At the r²SCAN level, a (100) thin film of TiNbO4 (titanium niobium oxide) (approximately 10 Å in thickness, {110}-oriented with respect to the parent tetragonal axes) shows a work function Φ of 4.77 eV.
At the PBEsol level, GeS (space group R3m) shows a lattice parameter a of 3.760 Å and a lattice constant c of 9.408 Å.
According to PBE, a neutral gold-on-selenium antisite defect (4-fold site) in a sheet of AuInSe2 (gold indium selenide) (36-atom simulation cell) (remark: doubtful) has a work function Φ of 4.65 eV.
At the WC level, an iridium-on-cobalt substitution (site 1 of 3) in intermetallic RuCo5Al6 (space group P4/mmm) (1/10 substitution) shows an electronic DOS in a window of about ±0.4 eV centered on the Fermi energy of 0.392 states/eV per atom.
According to r2SCAN+rVV10, neutral hydrogen at an interstitial site in NbMoN2 (niobium molybdenum nitride) (space group P-6m2) (36-atom simulation cell) has an electronic DOS in a window of about ±0.4 eV centered on the Fermi energy of 0.429 states/eV per atom.
According to PBEsol, the (11-20) surface plane of AlBNP (space group P3m1) (11.1 Å thick film) (remark: doubtful: it includes the strain energy of another functional's geometry) has a surface energy of 1.40 J m⁻².
According to PBE, Ge3As4 (space group P-43m) has a bulk modulus B0 of 47 GPa.
At the r²SCAN level, an aluminum-on-silicon substitution (5-fold site) in SrAuSi3 (strontium gold silicide) (space group I4mm) (1/15 substitution) shows a lattice parameter a of 4.418 Å, a lattice constant c of 10.03 Å, a mean dopant-site bond length (CN = 5) of 2.614 Å and a volume change per atom of 0.932 %.
At the r²SCAN level, monoclinic KO3Cl shows a calculated minimum direct band gap of 5.954 eV. In the lab, KO3Cl (P21/m) shows a band gap of 8.0 eV (reflection and photoemission yield spectra).
According to rev-vdW-DF2, WTiMo2Te8 (tungsten titanium molybdenum telluride) (space group Pmm2) has a lattice parameter a of 3.569 Å, a unit-cell edge length b of 13.81 Å and a lattice constant c of 6.216 Å.
According to PBE, the (100) surface plane of Ti2BC (space group P2_1/m) (13.1 Å thick film) (remark: doubtful: it includes the strain energy of another functional's geometry) has a surface energy of 1.56 J m⁻².
At the WC level, the (001) surface plane of intermetallic NiCu (space group P4/nmm) (21.1 Å thick film) shows a work function Φ of 4.59 eV.